Computed values

With r2SCAN+D3(BJ), we obtain for C16H4Cl4N4 (space group P-1, No. 2) a cell volume per atom of 12.5 Å^3/atom. Measurements on it find a volume of 12.89 Å³/atom (296 K, diffraction).

With r²SCAN, we obtain for Mo2WTaSe8 (space group P-6m2, No. 187) (+1.5% biaxial strain parallel to (0001)) a theoretical electronic band gap of 0.00 eV.